Calculations on a neutral Mo vacancy in TaMoS3Se [P3m1] (24-atom cell) with PBE+D3(BJ) yield a mean outward shift of the defect site's first shell of neighbours of 0.020 Å and a largest shift of a host atom of 0.436 Å.
With LDA, we obtain for a Se dopant on a Bi site in In2BiF [P4/nmm, #129] (Se doping level: 25%) (remark: doubtful) a density of states within about 0.4 eV of the Fermi level of 0.269 states/eV per atom.
With PBE, we obtain for the (001) face of B20 NiSi [P213, #198] (t_film = 9.0 Å) a work function of 4.7 eV. Experimentally, NiSi (Pnma) has a work function of 4.84 eV (approximate value).
Calculations on the (10-10) face of wurtzite AlN (t_film = 10.8 Å) with rSCAN yield an electron affinity of 2.9 eV. In experiments on AlN (P63mc), the electron affinity is 1.9 eV.
Calculations on an In dopant on a Si site in Si4Ge3C [P-43m, #215] (1 out of 16) with PET-OMat-S (machine-learned potential) yield a substitution energy of 0.6 eV.
With PBE, we obtain for a neutral N monovacancy (site 5 of 8) in ordered Si2.5Ge0.5N4 [Pm, #6] (28-atom supercell) a mean outward shift of the defect site's first shell of neighbours of -0.096 Å and a largest shift of a host atom of 0.202 Å.
With r2SCAN, we obtain for Zr2VCoH6 [Amm2, #38] a density of states within about 0.4 eV of the Fermi level of 0.316 states/eV per atom, a spin polarisation near the Fermi level of -29.02 % and a largest spin moment on one atom of 0.981 μB.
Calculations on Nb substituting for Ti in TiAl [P-3m1] (1 in 18) with r2SCAN (remark: doubtful: it includes the strain energy of another functional's geometry) yield a substitution energy of 0.4 eV.
With PBEsol, we obtain for AgGaO2 [P3m1] a lowest optical phonon at the zone centre (negative if imaginary) of 20.46 cm⁻¹.
Calculations on Ga7HgAs8 [P-4m2, #115] (far configuration) with PBE+D4 (remark: doubtful) yield an interaction energy of the pair (negative for attraction) of 0.153 eV.
Calculations on TiAl2 [Cmmm] with r2SCAN+D3(BJ)-ATM yield a volume of 16 Å³/atom. In the lab, it shows a volume of 16.09 Å³/atom (diffraction).
With r2SCAN, we obtain for a two-dimensional structure of Bi2GaSbS6 (remark: doubtful) an ionization energy of 6.1 eV.
With PBE, we obtain for a substitutional Zn dopant in Au [I4/mmm, #139] (doped at 1 in 27, biaxially strained by +1.6% in the (001) plane) (remark: doubtful: the k-mesh, or the interpolation on it, may be too coarse) a density of states within about 0.4 eV of the Fermi level of 0.285 states/eV per atom.
With r2SCAN, we obtain for a neutral In-on-Ga antisite (next to 1 As and 3 P) in In2Ga2P3As [R3m, #160] (vs. pure elements, 32 atoms/cell) a formation energy of 0.1 eV.
With PBE, we obtain for Mg3Cd3Te5S [P31m, #157] a formation energy of -0.7 eV/atom.
With HSE06@PBE, we obtain for the (100) face of LiGaSSe [Pmn21, #31] (t_film = 9.7 Å) an ionization energy of 6.4 eV.
With PBE, we obtain for the (010) face of Nb2O5 [Pmmn, #59] (t_film = 6.4 Å) a calculated smallest direct gap of 2.807 eV. When bulk Nb2O5 (orthorhombic T-phase, Pbam) is measured, the band gap is 3.42 eV (powder, UV-vis spectroscopy).
With PBEsol, we obtain for a (110) film of Cu (about 8 Å thick) a lattice constant a of 2.529 Å, a lattice constant b of 3.577 Å, a mean distance to the nearest neighbour of 2.453 Å and a height between the outermost atoms of 6.115 Å.
With WC, we obtain for the (10-11) face of hexagonal diamond (C) (4.8-Å-thick slab passivated with hydrogen) a calculated band gap of 3.1 eV. Experiment gives bulk C (adamantine) a band gap of 5.6 eV (300 K).
With r2SCAN, we obtain for the (11-20) surface of NbSiC2 [R3m] (4.8 Å film) a surface energy of 1.9 J/m2.
With PBEsol, we obtain for Sr3CdIrO6 [R-3c, #167] (remark: doubtful) a density of states within about 0.4 eV of the Fermi level of 0.343 states/eV per atom and a spin polarisation near the Fermi level of -42.24 %.
Calculations on SnSi4Ge5 [Cm] with PBEsol yield a calculated widest gap near the Fermi level of 0.267 eV and a calculated gap between filled and empty levels of 0.267 eV.
Calculations on skippenite (Bi2Se2Te) with LDA yield a volume of 29 Å³/atom. In the lab, Bi2Se2Te (R-3m) shows a volume of 29.43 Å³/atom (diffraction).
Calculations on Hf2ZrCN2 [Pm] with PW91 yield a calculated band gap of 0.0 eV.